Simulation summary

Formula	Space group	Functional	Result	lab value
Na$_{4}$TlCl$_{5}$	Immm	HSE06	calculated min. direct gap 3.83 eV; calculated E$_{gap}$ with SO coupling 3.56 eV; calculated min. direct gap (incl. SOC) 3.57 eV	-
VAtO$_{5}$	Cc	r²SCAN+rVV10	calculated min. direct gap 1.73 eV; calculated E$_{gap}$ with SO coupling 1.72 eV; calculated min. direct gap (incl. SOC) 1.72 eV	-
WMoS4	Cmm2	GW (G₀W₀@r²SCAN)	calculated min. direct gap 2.18 eV; quasiparticle residue at the top of the valence band 0.75; Z$_{CBM}$ 0.76; calculated E$_{gap}$ with SO coupling 1.46 eV; calculated min. direct gap (incl. SOC) 2.01 eV	Mo0.5W0.5S2 (alloy, 2H, P63/mmc): smallest direct gap 1.94 eV (80 K, reflectance spectroscopy); WMoS4 (alloy, P63/mmc): band gap 1.4 eV (photoluminescence at ambient conditions)
Sr2Mg(BO3)2	C2/m	GW (G₀W₀@r²SCAN)	calculated min. direct gap 7.88 eV; quasiparticle residue at the top of the valence band 0.80; Z$_{CBM}$ 0.86; calculated E$_{gap}$ with SO coupling 7.88 eV; calculated min. direct gap (incl. SOC) 7.88 eV	optical gap 7.21 eV (single crystal, UV cut-off edge in transmission)
Be3(PO4)2·2H2O	C2/c	r²SCAN	calculated min. direct gap 6.69 eV	-
CsK2UF6	R3	HSE06	calculated min. direct gap 1.70 eV	-
RaPbBr$_{4}$	P4/mmm	HSE06	calculated min. direct gap 3.68 eV; calculated E$_{gap}$ with SO coupling 3.07 eV; calculated min. direct gap (incl. SOC) 3.07 eV	-
SrLa$_{2}$TiN$_{4}$	Cmcm	HSE06	calculated min. direct gap 2.12 eV; calculated E$_{gap}$ with SO coupling 1.95 eV	-
CsMgAsS$_{3}$	P2$_{1}$/m	r²SCAN+rVV10	calculated min. direct gap 1.96 eV	-
Tl2Hg2UI6	C2/m	HSE06	calculated min. direct gap 1.80 eV	-
Cs2Zn3SiP4	C222	HSE06	calculated min. direct gap 1.27 eV; calculated E$_{gap}$ with SO coupling 1.25 eV	-
C6H2F4	P21/c	HSE06	calculated min. direct gap 5.33 eV; calculated E$_{gap}$ with SO coupling 4.94 eV	-
Na2SrMnI6	R3	HSE06	calculated min. direct gap 4.47 eV; calculated E$_{gap}$ with SO coupling 4.16 eV	-
Ta$_{3}$SBr$_{7}$	Cm	HSE06	calculated min. direct gap 1.60 eV; calculated E$_{gap}$ with SO coupling 1.58 eV; calculated min. direct gap (incl. SOC) 1.60 eV	-
K$_{2}$PuF$_{6}$	Immm	r²SCAN+U	calculated min. direct gap 2.54 eV; calculated E$_{gap}$ with SO coupling 2.43 eV	-
Tl2InBr3	R-3c	HSE06	calculated min. direct gap 1.84 eV; calculated E$_{gap}$ with SO coupling 1.67 eV; calculated min. direct gap (incl. SOC) 1.67 eV	-
C$_{17}$H$_{18}$O$_{4}$	Cc	HSE06	calculated min. direct gap 3.38 eV; calculated E$_{gap}$ with SO coupling 3.38 eV	-
CuHgSBr	Pmma	HSE06	calculated min. direct gap 1.98 eV; calculated E$_{gap}$ with SO coupling 1.91 eV; calculated min. direct gap (incl. SOC) 2.00 eV	-
Ca$_{2}$V$_{2}$O$_{7}$(O$_{2}$)	C2/c	HSE06	calculated min. direct gap 4.12 eV	-
Fr$_{3}$PtO$_{4}$	I4/mmm	HSE06	calculated min. direct gap 2.04 eV	-
CaAgZn$_{2}$F$_{8}$	I$\bar{4}$m2	HSE06	calculated min. direct gap 2.63 eV	-
Pb$_{2}$Ti$_{4}$O$_{9}$F$_{2}$	C2/m	HSE06	calculated min. direct gap 4.08 eV; calculated E$_{gap}$ with SO coupling 3.73 eV; calculated min. direct gap (incl. SOC) 4.06 eV	optical gap 3.0 eV (at an unstated temperature, by diffuse reflectance spectroscopy)
Na$_{4}$BaP$_{2}$	R$\bar{3}$m	r²SCAN+rVV10	calculated min. direct gap 1.46 eV	-
RbNbMoO$_{6}$	P3	HSE06	calculated min. direct gap 4.71 eV; calculated E$_{gap}$ with SO coupling 4.59 eV	-
BaNi$_{2}$F$_{8}$	C2	r²SCAN+U	calculated min. direct gap 1.39 eV	-
RbTlCl$_{2}$F$_{2}$	Cmcm	r²SCAN+rVV10	calculated min. direct gap 2.75 eV; calculated E$_{gap}$ with SO coupling 2.62 eV	-
NaBaP	P-62m	GW (G₀W₀@r²SCAN)	calculated min. direct gap 1.81 eV; quasiparticle residue at the top of the valence band 0.74; Z$_{CBM}$ 0.78; calculated E$_{gap}$ with SO coupling 1.81 eV; calculated min. direct gap (incl. SOC) 1.81 eV	-
LiSnO(AsO$_{4}$)	C2/c	HSE06	calculated min. direct gap 4.27 eV; calculated E$_{gap}$ with SO coupling 4.14 eV; calculated min. direct gap (incl. SOC) 4.27 eV	-
C$_{22}$H$_{14}$Br$_{2}$F$_{4}$N$_{6}$O$_{2}$Zn	C2	HSE06	calculated min. direct gap 3.35 eV; calculated E$_{gap}$ with SO coupling 3.31 eV	-
NaFeP$_{2}$O$_{6}$F$_{2}$	P2$_{1}$/c	HSE06	calculated min. direct gap 4.08 eV	-
RbGaCr2O8	C2/m	HSE06	calculated min. direct gap 3.92 eV; calculated E$_{gap}$ with SO coupling 3.76 eV	-
Rb$_{2}$PaCl$_{6}$	P$\bar{3}$m1	HSE06	calculated min. direct gap 3.38 eV	-